Calculated properties

| formula | space group | experimental value | functional | volume [Å3/atom] |
|---|---|---|---|---|
| A15 Nb3Au | - | volume = 17.66 Å³/atom (diffraction) | revPBE+D3 | 17.0 |
| columbium | - | volume = 18.56 Å³/atom (diffraction) | PBE+D3 | 17.4 |
| trinickel tellurate | R3 | volume = 10.34 Å³/atom (diffraction) | DFT-LDA | 9.8 |
| thortveitite-type dimanganese diphosphate | C2/m | volume = 11.45 Å³/atom (diffraction) | BLYP | 12.1 |
| spinel CoCr2O4 | Fd-3m | volume = 10.34 Å³/atom (diffraction) | vdW-DF2 | 11.1 |
| K2FeGe3Se8 | P21 | volume = 28.22 Å³/atom (153 K, diffraction) | HSEsol | 28.8 |
| CsCl-type ScIr | - | volume = 16.48 Å³/atom (diffraction) | revTPSS | 16.3 |
| Pt2B | P63/mmc | - | r²SCAN+D3 | 12.6 |
| 1T-HfTe2 | P-3m1 | - | OFR2 | 30.4 |
| rhodium monosilicide | P21/c | volume = 13.04 Å³/atom (diffraction) | r²SCANh | 13.0 |
| Ca3Al2Si3O12 | Ia-3d | volume = 10.39 Å³/atom (293 K, diffraction) | BEEF-vdW | 10.7 |
| calcium magnesium silicide | Pnma | volume = 22.68 Å³/atom (100 K, diffraction) | DFT (PBE) | 22.9 |
| NdIr2 | Fd-3m | volume = 18.33 Å³/atom (diffraction) | DFT (PBEsol) | 18.3 |
| Pd3Pb | Pm-3m | volume = 16.16 Å³/atom (diffraction) | r2SCAN meta-GGA | 16.9 |
| SnGeS3 | P21/c | volume = 24.47 Å³/atom (diffraction) | rVV10 | 25.1 |
| barite-type plumbous sulfate | - | - | B3LYP | 14.4 |
| gallium monoarsenide | - | volume = 22.59 Å³/atom (diffraction) | PBEsol, at 300 K with vibrations, on the crystal relaxed again in that | 22.8 |
| osmium sesquisilicide | Pbcn | volume = 13.74 Å³/atom (diffraction) | revPBE | 14.4 |
| ilmenite-type manganese metatitanate | - | volume = 10.89 Å³/atom (diffraction) | revTPSS | 10.7 |
| PbFeO(BO3) | Pnma | volume = 12.39 Å³/atom (293 K, diffraction) | PBE0 | 12.8 |
| CsSbS2 | P21/c | volume = 32.64 Å³/atom (diffraction) | revPBE+D3 | 32.2 |
| lanthanum orthoferrite (LaFeO3) | - | volume = 12.11 Å³/atom (diffraction) | optB88-vdW | 11.6 |
| α-selenious anhydride | - | volume = 14.75 Å³/atom (286 K, diffraction) | optB88-vdW | 14.9 |
| T′-phase neodymium copper oxide | - | volume = 13.45 Å³/atom (20 K, diffraction) | PBE+D3 | 13.7 |